First-principles data

[B3LYP] TiO2 (Pnma): theoretical band gap Eg = 5.1 eV; vs measured: TiO2 (TiO2(B)): band gap 3.0 eV (n-type)
[HSEsol] ordered InP0.5As0.5 (P-4m2, no. 115): theoretical band gap Eg = 0.5 eV
[PBE+D3(BJ)] Bi8Te9 (bismuth telluride) (R-3m, no. 166), +2.25% biaxial strain in the (0001) plane: theoretical band gap Eg = 0.0 eV
[HSE06] Na3As (sodium arsenide) (P63/mmc, no. 194): theoretical band gap Eg = 0.8 eV
[mBJ] Cs4SnS4 (cesium tin sulfide) (P-43m, no. 215), +2.4% biaxial strain in the (001) plane: theoretical band gap Eg = 3.4 eV
[HSE06] cubic HfSrO3: theoretical band gap Eg = 4.9 eV; vs measured: band gap 6.1 eV (cubic perovskite)
[PBE] cubic perovskite TiBaO3, -0.8% biaxial strain in the (001) plane: theoretical band gap Eg = 1.8 eV; vs measured: unstrained TiBaO3 (Pm-3m): band gap 3.41 eV (thermal gap from high-temperature equilibrium conductivity (above 600 C), conductivity minimum vs PO2)
[GW (G0W0@PBE)] ordered Sc0.5In0.5N (P4/mmm, no. 123): theoretical band gap Eg = 0.8 eV
[HSE06@PBE] Cd2ZnS3 (cadmium zinc sulfide) (Imm2, no. 44): theoretical band gap Eg = 2.3 eV
[optB86b-vdW] Bi2SbSe3 (P3m1, no. 156): theoretical band gap Eg = 0.0 eV
[PBEsol] WMo3N4 (Fmm2), +0.8% uniaxial strain along [010]: theoretical band gap Eg = 0.0 eV
[PBEsol] ordered Ga0.75Al0.25N (P3m1, no. 156), +2.4% shear strain between [0001] and [1-100]: theoretical band gap Eg = 2.1 eV; vs measured: Ga0.75Al0.25N (alloy, amorphous): optical gap 4.1 eV (film, from transmission cutoff near 300 nm, UV-visible transmission)
[GW (G0W0@PBE)] cubic CdS (F-43m, no. 216): theoretical band gap Eg = 1.9 eV; vs measured: band gap 2.4 eV (sphalerite)
[PBE0] ordered Ga0.5Al0.5N (P3m1, no. 156), +1% uniaxial strain along [0001]: theoretical band gap Eg = 4.8 eV
[PBE+D3(BJ)] Mo2VReS8 (Pmm2), +2.4% biaxial strain in the (010) plane: theoretical band gap Eg = 0.0 eV
[HSE06] ordered In0.4Ga0.6P (C2, no. 5): theoretical band gap Eg = 1.9 eV; vs measured: In0.4Ga0.6P (alloy, F-43m): optical gap 1.85 eV (approximate, 3.5-4 nm film made by ion implantation on GaP(111), optical absorption)
[r2SCAN] ZrNbCN (P4/mmm), +3.6% biaxial strain in the (001) plane, other dimensions held: theoretical band gap Eg = 0.0 eV
[r2SCAN] orthorhombic TiCaO3 (Pnma, no. 62): theoretical band gap Eg = 2.8 eV; vs measured: band gap 3.5 eV (powder)
[HSEsol] ordered Na0.5Li0.5MnO2 (P2, no. 3), -3% uniaxial strain along [001]: theoretical band gap Eg = 3.3 eV
[PBEsol] Ge2SSe, sheet, +1.2% biaxial strain in its plane: theoretical band gap Eg = 1.2 eV
[MS2] ordered Mg0.125Cd0.25Zn0.625S (P3m1, no. 156): theoretical band gap Eg = 2.0 eV
[r2SCAN] Ga6P5As (Cm, no. 8): theoretical band gap Eg = 1.8 eV
[r2SCAN+rVV10] rhombohedral CrBr3, -1% biaxial strain in the (0001) plane: theoretical band gap Eg = 1.9 eV; vs measured: unstrained CrBr3 (R-3): optical gap 1.68 eV (4.2 K, optical absorption)
[mBJ] β-NaFeO2-type MgSiN2: theoretical band gap Eg = 5.3 eV; vs measured: band gap 5.6 eV (wurtzite-type superstructure, orthorhombic, powder, X-ray absorption and emission spectroscopy)
[GW (G0W0@PBE)] Y2O3 (yttrium oxide) (P-3m1, no. 164), on the lattice of La2O3: theoretical band gap Eg = 4.4 eV; vs measured: unstrained Y2O3 (Ia-3): band gap 5.8 eV
[AM05] Bi2CTe (Cm, no. 8): theoretical band gap Eg = 0.0 eV
[PBEsol] Ag6GaBi (Pmm2): theoretical band gap Eg = 0.0 eV
[HSE06] ordered Si0.5Sn0.5 (Imm2, no. 44) (remark: doubtful: the step to a band edge, which was taken from another method's bands, may not hold here): theoretical band gap Eg = 0.0 eV
[PBE+SOC] Cs (Im-3m, no. 229), +1.5% biaxial strain in the (111) plane: theoretical band gap Eg = 0.0 eV; vs measured: unstrained Cs (bcc, Im-3m): band gap 0 eV (a metal, no gap)
[vdW-DF-cx] ZrNb4C2N3 (R-3m), at 5 GPa: theoretical band gap Eg = 0.0 eV
[HSE06] CsK2ScV2O8 (P-3m1): theoretical band gap Eg = 4.6 eV
[PBE+D2] Y-Zn compound Y2Zn17 (R-3m, no. 166), +2.4% uniaxial strain along [0001]: theoretical band gap Eg = 0.0 eV